Computed values

[r2SCAN] MgCu2SiSeTe3 in Cm: volume per atom = 26 Å³/atom
[MACE-MPA-0 (machine-learned potential)] TaRhNiAu in I-4m2: volume per atom = 15 Å³/atom
[PBEsol] BeMgSn2As4 in I-4: volume per atom = 25 Å³/atom
[r2SCAN] GaAlB2Sb4 in Pmm2, +1% biaxial strain in the (001) plane: volume per atom = 24 Å³/atom
[PET-OMAD-S (machine-learned potential)] LaAuSi2 in R-3m (remark: doubtful: it relaxed to a cell whose proportions differ from the given one's by over 8%): volume per atom = 20 Å³/atom
[HSE06] OsAu5 in Cmmm: volume per atom = 17 Å³/atom
[CAM-B3LYP] SrSn3Se4 in Cmmm: volume per atom = 29 Å³/atom
[rev-vdW-DF2] Sc4TiO8 in C2/m, +1.5% (010) biaxial strain: volume per atom = 12 Å³/atom
[PET-OMAD-S (machine-learned potential)] Hg2GePbBi4 in I-4: volume per atom = 37 Å³/atom
[CHGNet 0.3.0 (machine-learned potential)] Cd2SeTe in P-4m2: volume per atom = 33 Å³/atom
[HSE06] L12-ordered Fe3Pt (remark: doubtful: the run may have ended in a false, metastable or unconverged electronic or spin state): volume per atom = 13 Å³/atom [experiment: volume 14.49 Å³/atom (diffraction)]
[PET-MAD-S 1.6 (machine-learned potential)] Rb2SrSnTe4 in I-42m: volume per atom = 40 Å³/atom
[HSE06] NiZnAs in F-43m: volume per atom = 15 Å³/atom
[r²SCAN+D3(BJ)-ATM] Rb2NaAgTiSe4 in C222: volume per atom = 31 Å³/atom
[r2SCAN] CaIn2TiO6 in R3: volume per atom = 12 Å³/atom
[r2SCAN] Ba2CuO2Cl in R-3m: volume per atom = 25 Å³/atom [experiment: volume 24.99 Å³/atom (diffraction)]
[HSE06] NbW2RuC4 in Cmm2: volume per atom = 10 Å³/atom
[r2SCAN] MgCdSi2As4 in I-4: volume per atom = 24 Å³/atom
[GFN1-xTB (tight binding)] Ga3AlP4 in R3m, -0.8% [0001] uniaxial strain: volume per atom = 22 Å³/atom
[r²SCAN0] Hg2GeSiSb4 in I-4: volume per atom = 30 Å³/atom
[vdW-DF2] RbBiS2 in R3m: volume per atom = 31 Å³/atom
[r2SCAN] Cu3Al5 in Pmm2: volume per atom = 14 Å³/atom
[PET-OMAD-S (machine-learned potential)] Sc2AsSe in P4/mmm: volume per atom = 20 Å³/atom
[PET-MAD-S 1.6+D3(BJ) (machine-learned potential)] ZnHg3Se4 in P-43m: volume per atom = 27 Å³/atom